First-principles data

Compound	Symmetry	System	Theory	ΔEf [eV atom⁻¹]	measured
PtAu	R3m	-	DFT-r2SCAN	0.03	-
NaNiVF₆	R3	-	r²SCAN+U	-2.85	-
CrRuCl₆	P-62m	-	r²SCAN+U	-1.06	-
Ni₂O₂F	C2/m	-	DFT-r2SCAN	-1.36	-
Cu₂MgO₄	R-3m	-	r²SCAN+rVV10	-1.17	-
Fe₂(NH₃)₂S₃	R32	-	DFT-r2SCAN	-0.42	-
BiBO₃ (bismuth orthoborate)	R3m	-	DFT-r2SCAN	-1.94	-
Rb4BiSnI3	R3m	-	r²SCAN+rVV10	-1.22	-
NaLuAu₂Cl₆	P-1	-	DFT-r2SCAN	-1.50	-
MgZn₂BeTe₄	Pm	-	HSEsol	-0.62	-
GdBrCl	P63mc	-	r²SCAN+rVV10	-2.19	-
Na₆Ni₃Sn₇O₂₀	Pm	-	r²SCAN+U	-1.77	-
green phase Y211	-	-	DFT-r2SCAN	-2.99	formation enthalpy -2656 kJ/mol (orthorhombic Pnma, 298 K, dissolution calorimetry)
UMnSi3	I4mm	-	DFT-r2SCAN	-0.31	-
MnTa₃O₆	Immm	-	r²SCAN+U	-2.68	-
Cs₂CrAs₂	Amm2	-	r²SCAN+rVV10	-0.54	-
PrAcI6	P-6	-	r²SCAN+rVV10	-1.74	-
MoS₂ (molybdenum(IV) sulfide)	P6₃/mmc	-	HSE06+D3	-0.97	formation enthalpy -64.96 kcal/mol, or -0.939 eV/atom
Dy₃SnC	Pm-3m	-	r²SCAN+rVV10	-0.81	-
rock-salt magnesium selenide	-	-	HSEsol	-1.44	formation enthalpy -272 kJ/mol (NaCl type (B1), 298 K)
PtI₄ (platinum tetraiodide)	Fdd2	-	r²SCAN+rVV10	-0.05	PtI4 (phase not stated): formation enthalpy -72.8 kJ/mol (298 K)
Pd2SeS3	Cc	-	r²SCAN+rVV10	-0.31	-
CdAs₂ (cadmium diarsenide)	I4₁22	-	r²SCAN+rVV10	-0.13	formation enthalpy -23.4 kJ/mol (emf of a molten-salt cell)
SrPd₅As₃	Cmcm	-	DFT-r2SCAN	-0.64	-
V₂AsCl	R-3m	-	DFT-r2SCAN	-0.68	-
Ta4Ir7Si6	Im-3m	no spin	DFT-PBE	-0.51	-
RbKPt₃Au₂	R-3m	spin polarisation off	DFT-r2SCAN	-0.10	-
RbGaBr₄	I4₁/a	-	r²SCAN+rVV10	-1.35	-
TeO₃ (tellurium trioxide)	Pnma	-	DFT-r2SCAN	-0.92	TeO3 (R-3c): formation enthalpy -348 kJ/mol (298 K)
Ba3Au4Se4F2	Fmmm	-	r²SCAN+rVV10	-1.74	-
Sr₂Sb₂O₂Se₃	C2/c	-	DFT-r2SCAN	-1.68	-
LiMnPO₄ (LMP)	Pnma	-	DFT-HSE06	-2.40	-